Simulation summary

## molybdenum mononitride (MoN) (P63/mmc), biaxially strained by +1.2% in the (10-10) plane
rMS-RPBEl results
volume: 10.2 Å³ per atom
experiment: unstrained MoN (P63mc): volume = 10.01 Å³/atom (diffraction)

## Al5P3As2 (Imm2), at a pressure of 4 GPa
r²SCAN results
calculated smallest direct gap: 1.732 eV

## HfNbBN (R3m)
MACE-MPA-0 (machine-learned potential) results
shear modulus (Hill average): 140.4 GPa
Young's modulus (Hill average): 349.1 GPa
elastic constant C11: 378.3 GPa
elastic constant C12: 128.2 GPa
elastic constant C13: 150.1 GPa
elastic constant C33: 432.9 GPa

## KTlS5 (Cm)
LDA results
transverse speed of sound in a polycrystal: 1.632 km/s
elastic Debye temperature: 187.6 K

## CaAg5Mg (I-4m2)
r²SCAN results
resistivity from phonons at 300 K (in the basal plane): 7.365 μΩ cm
resistivity from phonons at 300 K (along c): 7.293 μΩ cm
electron-phonon coupling constant λ: 0.220
electrons' mean free path at 300 K: 19.54 nm

## Ga5InN6 (P3m1)
HSE06 results
calculated smallest direct gap: 1.851 eV

## Ga5P4Sb (R3m)
r²SCAN results
remark: without LO-TO splitting
top optical phonon: 379 cm⁻¹

## As4Se5 (P21/m), at a pressure of 3 GPa
LDA results
volume: 22.8 Å³ per atom

## Ga7AlAs7P (R3m)
r²SCAN results
mean electron mass: 0.08 electron masses

## Hf2TiInC (P4/mmm)
SG4 results
volume: 16.9 Å³ per atom

## Th2NAsO (P3m1)
GGA-PBEsol results
energy of formation: -2.32 eV per atom

## WMo3Se8 (P-6m2), +1.5% uniaxial strain along [11-20]
HSE06+D3(BJ) results
calculated smallest direct gap: 1.819 eV
energy relative to the unstrained cell: 2.706 meV/atom
uniaxial stress, positive in tension: 2.999 GPa

## cubic lanthanum iron oxide (Pm-3m)
r²SCAN results
volume: 11.8 Å³ per atom
experiment: LaFeO3 (Pnma): volume = 12.10 Å³/atom (50 K, diffraction)

## In2Ga3BAs6 (Pmm2)
r²SCAN results
hole mass (harmonic mean over directions): 0.095 m_e

## hexagonal palladium monotelluride
HISS results
density of states within about 0.2 eV of the Fermi level: 0.376 states/eV per atom
mean Fermi velocity: 7.048 10⁵ m/s

## Cd4SSe2Te (R3m), +2% (10-10) biaxial strain, out-of-plane dimension fixed
GGA-PBEsol results
remark: without LO-TO splitting
top optical phonon: 257 cm⁻¹